## Cs2CuInCl6 (P-6m2, hexagonal)
hybrid DFT (HSE06) results
calculated band gap: 1.42 eV

## Tl2MnO3 (P1, triclinic)
r2SCAN+U results
calculated band gap: 1.62 eV

## Zn5Te4S (I-4m2, tetragonal)
hybrid DFT (HSE06) results
calculated band gap: 2.13 eV

## CuCoF6 (C2/c)
r2SCAN+U results
calculated band gap: 1.44 eV

## BaCaMo2O8 (P2/c, monoclinic)
hybrid DFT (HSE06) results
calculated band gap: 5.19 eV

## WC-type CrC
DFT-PBE results
calculated band gap: 0.00 eV

## AgGaSiS4 (I-4, tetragonal)
HSEsol results
calculated band gap: 3.58 eV

## Rb2Al2H3 (C2/m)
hybrid DFT (HSE06) results
calculated band gap: 1.02 eV

## HoScS3 (R32, rhombohedral)
hybrid DFT (HSE06) results
remark: 4f levels left out
calculated band gap: 2.86 eV

## Li3ZnInGe2 (R3m, rhombohedral)
hybrid DFT (HSE06) results
calculated band gap: 0.18 eV

## SrCaMgP2 (Cmc2_1, orthorhombic)
hybrid DFT (HSE06) results
calculated band gap: 2.11 eV

## TlHgSbTe3 (Cmc2_1, orthorhombic)
hybrid DFT (HSE06) results
calculated band gap: 0.72 eV

## RbNa(BF4)2 (P-3, trigonal)
hybrid DFT (HSE06) results
calculated band gap: 10.21 eV

## Rb2Ba(O2)2 (Ibam, orthorhombic)
hybrid DFT (HSE06) results
calculated band gap: 4.49 eV

## K3AuH5 (I4/mcm, tetragonal)
DFT (r2SCAN) results
calculated band gap: 0.00 eV

## NbI5 (P-1, triclinic)
hybrid DFT (HSE06) results
calculated band gap: 1.30 eV
measured: NbI5 (phase not stated): band gap = 1.0 eV

## LiOCN (R3m, rhombohedral)
hybrid DFT (HSE06) results
calculated band gap: 6.35 eV

## Li2CaAs2 (I4/mmm, tetragonal)
HSEsol results
calculated band gap: 0.00 eV

## LiAlSiO4 (I-4)
hybrid DFT (HSE06) results
calculated band gap: 7.09 eV

## SbF3 (R-3, rhombohedral)
hybrid DFT (HSE06) results
calculated band gap: 6.09 eV
measured: SbF3 (Ama2): optical gap = 4.3 eV (UV-vis-NIR absorption edge)

## CsAuF4 (Immm, orthorhombic)
hybrid DFT (HSE06) results
calculated band gap: 4.92 eV

## irarsite (IrAsS) (P2_13, cubic), start: r²SCAN
GW (G₀W₀@r2SCAN) results
calculated band gap: 2.16 eV

## BaLaCuTeSe2 (Cmcm, orthorhombic)
hybrid DFT (HSE06) results
calculated band gap: 1.69 eV

## La2ReO6 (P2_1/c, monoclinic)
DFT-PBEsol results
calculated band gap: 0.00 eV

## scheelite-type BaMoO4 (I4_1/a, tetragonal)
DD-r2SCANH with spin-orbit coupling results
calculated band gap: 7.05 eV
measured: optical gap = 4.47 eV (scheelite, powder, ball-milled 30 min at 850 rpm, crystallite size 27 nm, UV-Vis absorption)

## HfRhPb (F-43m, cubic)
DFT (r2SCAN) results
calculated band gap: 0.00 eV

## Rb2TiSb2S6 (P-3, trigonal)
hybrid DFT (HSE06) results
calculated band gap: 1.76 eV

## KSnP (P-6m2, hexagonal)
hybrid DFT (HSE06) results
calculated band gap: 1.33 eV

## Rb2PdClF3 (P1, triclinic)
hybrid DFT (HSE06) results
calculated band gap: 3.92 eV

## (H3O)LiSO4 (R3)
GW (G₀W₀@r2SCAN) results
calculated band gap: 9.30 eV

## RbNdSe2 (R-3m, rhombohedral)
DFT-PBE results
remark: 4f levels left out
calculated band gap: 1.89 eV

## RbCN (R3m, rhombohedral)
hybrid DFT (HSE06) results
calculated band gap: 6.59 eV